{"formula": "NbCrSe2", "sg": "P-6m2, No. 187", "case": "(10-10) biaxial strain, ε = -2%", "xc": "DFT (PBEsol)", "remark": "not the ground state", "net magnetic moment μ [μB per atom]": 1.0}
{"formula": "rock salt silver(I) bromide", "case": "(111) biaxial strain, ε = -1%", "xc": "GW (G0W0@LDA)", "calculated minimum vertical band gap [eV]": 3.891, "lab value": "unstrained AgBr (phase not stated): smallest direct gap 4.44 eV (4.2 K, exciton peak plus binding energy, optical absorption)"}
{"formula": "TiCSi2O8", "sg": "P3", "xc": "DFT (PBE)", "remark": "doubtful", "hole effective mass mh* harmonically averaged over directions [m_e]": 1.928}
{"formula": "wurtzite cadmium(II) telluride", "xc": "DFT (PBEsol)", "average volume per atom [Å^3/atom]": 34, "lab value": "CdTe (F-43m): volume 34.01 Å³/atom (diffraction)"}
{"formula": "CaF2-type nickel disilicide", "case": "under an applied pressure of 16 GPa", "xc": "rSCAN", "average volume per atom [Å^3/atom]": 12, "lab value": "NiSi2 (Fm-3m) at ambient pressure: volume 13.17 Å³/atom (diffraction)"}
{"formula": "germanium(II) fluoride (GeF2)", "sg": "P212121, No. 19", "xc": "DFT (PBEsol)", "ρ_calc [g/cc]": 3.867, "nearest-neighbor distance averaged over all atoms [Å]": 1.896, "cell length a [Å]": 4.885, "lattice parameter b [Å]": 4.917, "c lattice constant [Å]": 7.911, "Ge-site bond length averaged over the 4 nearest neighbours [Å]": 2.055, "lab value": "density 3.64 g/cm³ (orthorhombic, 298 K), a = 4.682, b = 5.158, c = 8.312 Å (diffraction, on the paper's own axes)"}
{"formula": "cubic perovskite yttrium monoaluminate", "sg": "Pm-3m, No. 221", "xc": "LDA (VWN)", "electron effective mass [m_e]": 0.45}
{"formula": "FeHf2NbO8", "sg": "Cmm2", "xc": "PET-OMat-S (machine-learned potential)", "lowest zone-centre optic mode frequency (negative when imaginary) [cm⁻¹]": 64.07}